DFT results

DFT-PBEsol gives a film with its surfaces parallel to the (110) planes of iron (about 11 Å thick) (remark: doubtful) a N(E) within ~0.2 eV of EF of 1.837 states/eV per atom.

rev-vdW-DF2 predicts that a neutral vacancy on the tellurium sublattice (VTe) in 2H-molybdenum ditelluride (under -2% of biaxial strain in the (0001) plane, 24-atom cell) has a calculated largest gap near EF of 0.201 eV and a calculated E_gap (HOMO-LUMO) of 0.201 eV. When undoped MoTe2 (P63/mmc) is measured, the band gap is 0.94 eV (room-temperature photoluminescence).

r2SCAN+SOC gives a (100)-oriented Na₂Au surface [I4/mcm] (14.8 Å film) a WF of 2.49 eV.

PBE+U predicts that a neutral Si interstitial in La2Ti2SiO9 [C2/m] (28-atom cell) has a calculated largest gap near EF of 1.776 eV and a calculated E_gap (HOMO-LUMO) of 0.000 eV.

DFT-PBEsol gives copper(I) oxide [Pn-3m] a calculated minimum direct band gap of 0.594 eV. Measurements on it find a band gap of 2.0 eV (0 K).

DFT-PBE predicts that a (110)-oriented OsRhAl₂ surface [Fm-3m] (12.7 Å film) (remark: doubtful: it includes the strain energy of another functional's geometry) has a surface energy per unit area of 2.29 J/m^2.

SevenNet-0 (machine-learned potential) predicts that ordered In₀.₈Ga₀.₂Sb [Imm2] has a V/N of 35.2 Å3/atom.

PET-OMat-S (machine-learned potential) predicts that the (110) surface of zinc-blende GaAs [F-43m] (14.1 Å film) has a surface energy per unit area of 0.55 J/m^2. Experimentally, it has a surface energy of 0.76 J/m² (single crystal, (110) face, double cantilever beam).

DFT-PBE gives Mo₃CrN₄ [P-6m2] (remark: doubtful) a formation enthalpy of -0.39 eV per atom.

optB88-vdW predicts that a (001)-oriented dicalcium cuprate surface [Immm] (18.1 Å film) (remark: doubtful) has a N(E) within ~0.2 eV of EF of 0.119 states/eV per atom.

AM05 predicts that a (110)-oriented titanium aluminide surface [Pmmm] (7.1 Å film) has a N(E) within ~0.2 eV of EF of 1.089 states/eV per atom.

r2SCAN+D4 predicts that a two-dimensional (2D) nanosheet of BiSb₅Te₉ [Cm] (2 layers) has an ionization potential (IP) of 4.93 eV.

SevenNet-l3i5 (machine-learned potential) predicts that L12 Pd3Au [Pm-3m] has an arithmetic mean of the Voigt and Reuss shear moduli of 45.90 GPa, an E_Hill of 125.5 GPa, a ΔE_mix vs. Fm-3m Au and Fm-3m Pd of -54.48 meV atom⁻¹, a Poisson's ratio νH in the Hill approximation of 0.367, a longitudinal sound speed in the polycrystalline material of 4.048 km s⁻¹ and a vt (polycrystal) of 1.855 km s⁻¹.

DFT-PBE gives MgIn6HfO12 [C2] a formation enthalpy of -1.81 eV per atom.

DFT-PBEsol gives fcc thorium a V/N of 30.5 Å3/atom. Measurements on it find a volume of 32.86 Å³/atom (diffraction).

DFT-PBE predicts that Pb₂RuFeO₆ [Fm-3m] (remark: not the ground state; doubtful) has a net spin moment of 0.67 μ_B/atom.

DFT (r2SCAN) predicts that In₂GaAlO₆ [Cm] (remark: doubtful: the cell and its end members may not have kept one structure) has an enthalpy of mixing ΔH_mix from the Cm end members Ga₃AlO₆ and In₃AlO₆ of 17.61 meV atom⁻¹.

DFT (r2SCAN) gives Sc substituting for Ti in tetragonal PbTiO3 [P4mm] (25% Sc) an a-axis length of 3.881 Å, a unit-cell edge length c of 4.442 Å, a ⟨d⟩ from the doped site to its 5 NNs of 2.058 Å and a volume change per atom of 2.519 %.

DFT-PBE gives Fe₂Pt₈CoNi₅ [I-42m] a ρ of 15.49 g cm⁻³, an average nearest-neighbor distance of 2.604 Å, an a-axis length of 5.344 Å, a unit-cell edge length c of 15.20 Å, a mean interatomic distance between nickel and its 12 nearest neighbouring atoms of 2.665 Å and a mean interatomic distance between cobalt and its 12 nearest neighbouring atoms of 2.616 Å.

DFT-PBEsol predicts that a neutral vacancy on the chlorine sublattice (VCl) in rock-salt cesium chloride [Fm-3m] (32-atom cell) has a largest local magnetic moment (spin contribution) of 0.012 μB.

DFT (LDA) gives vanadium diboride [Cmmm] a N(E) within ~0.4 eV of EF of 0.386 states/eV per atom.

DFT-PBE predicts that substitutional phosphorus on the nitrogen site (PN) (next to 3 Mo and 3 Ta) in TaWMoN₃ [P3m1] (1 in 12) has an a-axis length of 2.946 Å, a unit-cell edge length c of 8.759 Å, a ⟨d⟩ from the doped site to its 6 NNs of 2.368 Å and a volume change per atom of 4.223 %.

DFT-PBEsol gives substitutional phosphorus on the oxygen site (PO) (site 1 of 3) in a sheet of molybdenum(VI) oxide (16.7% P) an a-axis length of 3.483 Å, a unit-cell parameter b of 3.793 Å, a vertical distance between the top and bottom atoms of 7.360 Å, a ⟨dNN⟩ at the dopant site of 2.289 Å and an areal strain based on area per atom of -7.005 %.

DFT-PBE predicts that Al4P3Sb [Cm] has a mean interatomic distance between phosphorus and its 4 nearest neighbouring atoms of 2.413 Å.